Simulation summary

Compound & Space group & Case & Method & Remark & Result & lab value \\
\hline
MoTaTe4 & P-6m2 & +2% biaxial strain in the (0001) plane & PBEsol & - & density of states within about 0.2 eV of the Fermi level 0.525 states/eV per atom & - \\
NaCuO & I4/mmm & uniaxial strain ∥ [100]: +3%, transverse dimensions constant & PBE & - & theoretical band gap 1.18 eV & - \\
Sn$_3$GeSi$_2$N$_8$ & C2 & uniaxial [010] strain of +0.8% & PBE & - & volume 12.7 Å³/atom & - \\
w-BN & P63mc & - & PET-OMAD-S (machine-learned potential) & - & energy of formation -1.37 eV/atom & formation enthalpy -262 kJ/mol (w-BN (wurtzitic), 298 K, derived from measured w-BN to h-BN transformation enthalpy, differential scanning calorimetry) \\
MoSSe & P6$_3$mc & +2.4% (0001) biaxial strain & MACE-MPA-0+D3(BJ) (machine-learned potential) & without LO-TO splitting & top optical phonon 417 cm-1 & MoSSe (P3m1): highest zone-centre phonon 442 cm⁻¹ (film, 1 layer, 10 K, Raman) \\
Na$_3$LiS$_4$ & P3m1 & +2% (0001) biaxial strain & PBEsol+D3(BJ) & - & energy relative to the unstrained cell 4.160 meV/atom; mean in-plane stress, positive in tension 1.607 GPa & - \\
In2Al3P2As3 & Cm & +0.8% uniaxial strain along [001] & PBE & - & lattice constant a 13.63 Å; lattice constant b 4.103 Å; lattice constant c 10.17 Å; density 4.020 g/cm³; mean distance to the nearest neighbour 2.456 Å; shortest distance from Al to its first shell of neighbours 2.369 Å & - \\
L12 Pt$_3$Sn & - & -2.25% (110) biaxial strain & PET-OMAD-S (machine-learned potential) & without LO-TO splitting & top optical phonon 185 cm-1 & - \\
Sr3TlMnO6 & C2/c & - & PBE+U & - & energy of formation -2.45 eV/atom & - \\
ZrMoS$_4$ & - & isolated sheet & GFN1-xTB (tight binding) & - & theoretical smallest direct gap 0.279 eV & - \\
alpha-Zn$_3$P$_2$ & P4$_2$/nmc & uniaxial strain ∥ [100]: +1.6%, transverse dimensions constant & SevenNet-l3i5 (machine-learned potential) & - & energy relative to the unstrained cell 1.509 meV/atom; uniaxial stress, positive in tension 1.567 GPa & - \\
InHF$_2$ & P4/mmm & -2.4% (001) biaxial strain & PBEsol & - & lattice constant a 4.101 Å; lattice constant c 3.699 Å; density 4.106 g/cm³; mean distance to the nearest neighbour 1.950 Å; shortest distance from F to its first shell of neighbours 2.050 Å; longest distance from F to its first shell of neighbours 2.050 Å & - \\
Mg$_2$AlTaO$_6$ & Fm-3m & - & PBE & - & lowest optical phonon at the zone centre (negative if imaginary) -307.0 cm⁻¹ & - \\
Li$_2$CoMn$_3$O$_8$ & R-3m & uniaxial [11-20] strain of +2% & PBE & - & net moment 0.57 μB/atom & - \\
SnF$_2$Br$_2$ & Cmmm & - & PBE+D3(BJ) & doubtful & hole mass (harmonic mean over directions) 3.923 m_e & - \\
ZrAlN2 & P-3m1 & - & PBE & - & density 5.706 g/cm³; mean distance to the nearest neighbour 2.153 Å; lattice constant a 3.019 Å; lattice constant c 5.393 Å; mean distance from the Al site to its 6 nearest neighbours 2.099 Å & - \\